Calculated properties

## cubic Sr$_3$In in No. 225
DFT-PBE results
V/N: 41 Å³/atom

## SrMnO3 in C2221, -1.5% biaxial strain in the (001) plane
SevenNet-l3i5+D3(BJ) (machine-learned potential) results
remark: not the ground state
V/N: 12 Å³/atom
experimental value: unstrained SrMnO3 (P63/mmc): volume = 11.64 Å³/atom (diffraction)

## tetragonal ordered Hf$_{0.5}$Zr$_{0.5}$S$_2$ in No. 88
SevenNet-0+D3(BJ) (machine-learned potential) results
V/N: 20 Å³/atom

## cubic perovskite CsPbCl$_3$
DFT (LDA) results
V/N: 34 Å³/atom
experimental value: volume = 35.22 Å³/atom (diffraction)

## γ-TaNO
DFT-PBEsol results
V/N: 13 Å³/atom
experimental value: volume = 13.51 Å³/atom (diffraction)

## tetragonal Li$_2$SrTaNbO$_7$ in No. 107
SevenNet-l3i5 (machine-learned potential) results
V/N: 12 Å³/atom

## Ba2Sc4HfZrO12 in Pm, at 16 GPa
MACE-MPA-0 (machine-learned potential) results
V/N: 12 Å³/atom

## Nb6PtAl in Pm-3
DFT-PBE results
V/N: 17 Å³/atom